DFT results

Sc3CoPb3Ge2 (No. 189) | hybrid DFT (HSE06) | calculated bandgap 0.00 eV
Ti5Pt4Au (No. 123) | hybrid DFT (HSE06) | calculated bandgap 0.00 eV
ZnAc2O4 (No. 139), +1% biaxial strain in the (001) plane | r2SCANh | calculated bandgap 2.31 eV
Ba2TiSnS6 (No. 99), -0.8% biaxial strain in the (001) plane | hybrid DFT (HSE06) | calculated bandgap 0.57 eV
Mg7Bi2 (P-31m), on the lattice of In7Bi2 | DFT (r2SCAN) | calculated bandgap 0.00 eV
In5GaAs2Sb4 (No. 8), +1% biaxial strain in the (010) plane | sX-LDA | calculated bandgap 0.00 eV
beta-CsPbBr3, -3% uniaxial strain along [001], other dimensions held | B3LYP | calculated bandgap 3.14 eV
Cs3AsO2S2 (No. 44) | hybrid DFT (HSE06) | calculated bandgap 4.14 eV
Ru4CuNi (P3m1) | hybrid DFT (HSE06) | calculated bandgap 0.00 eV
CsCl-type CoSi | N12 | calculated bandgap 0.00 eV
CaLaSeS (No. 99) | HISS | calculated bandgap 0.00 eV
Ga5N3P2 (R3m) | DFT (LDA) | calculated bandgap 0.00 eV
Sn (No. 166) | BEEF-vdW | calculated bandgap 0.00 eV; vs experiment: Sn (α): band gap 0.0 eV (0 K, direct)
Y2OS2 (No. 129) | HISS | calculated bandgap 0.89 eV
LiH4PCO3 (No. 14), +2.4% uniaxial strain along [010], other dimensions held | rVV10 | calculated bandgap 5.34 eV
Mn2Pb (No. 189) | PBEsol+DMFT | calculated bandgap 0.00 eV
LuSiNO2 (No. 74), on the lattice of LuTiNO2 | B1WC | calculated bandgap 2.64 eV
Ta5Rh (No. 65), +3% uniaxial strain along [100] | hybrid DFT (HSE06) | calculated bandgap 0.00 eV
Sr2SeI2 (No. 164), on the lattice of Sr2TeI2 | HSE06+D3(BJ) | calculated bandgap 3.91 eV
C8H8N2O2 (No. 15), at 3 GPa | GW (G0W0@PBEsol) | calculated bandgap 4.08 eV
HfPtS2Se2 (Cm) | hybrid DFT (HSE06) | calculated bandgap 0.93 eV
Lu2Ge2O5 (No. 164), on the lattice of Sc2Ge2O5 | hybrid DFT (HSE06) | calculated bandgap 1.56 eV
HgAt (Fm-3m) | hybrid DFT (HSE06) | calculated bandgap 0.00 eV
WTiSe4 (Cmmm) | hybrid DFT (HSE06) | calculated bandgap 0.00 eV
Ti3Ta2AlC2 (No. 156), on the lattice of Zr3Ta2AlC2 | hybrid DFT (HSE06) | calculated bandgap 0.00 eV
C18H12CuS12 (No. 2), +1.5% biaxial strain in the (010) plane, other dimensions held | HSE06+D3(BJ) | calculated bandgap 0.00 eV
Mg6Pd2AlGa (Pmm2), +0.5% uniaxial strain along [010] | hybrid DFT (HSE06) | calculated bandgap 0.00 eV
Mg8Pt4Pd2ZnCu (No. 10) | hybrid DFT (HSE06) | calculated bandgap 0.00 eV
MgSbTe2I (C2/m) | hybrid DFT (HSE06) | calculated bandgap 1.75 eV
ScRh4In3 (No. 166), +4.5% shear strain between [1-100] and [0001] | r2SCAN+SOC | calculated bandgap 0.00 eV
BaNb2O6 (No. 51), -1.6% biaxial strain in the (010) plane | hybrid DFT (HSE06) | calculated bandgap 3.28 eV; vs experiment: unstrained BaNb2O6 (C2221): band gap 3.84 eV (powder, diffuse reflectance)
C4F12O5Sb2 (No. 15) | vdW-DF3-opt1 | calculated bandgap 3.83 eV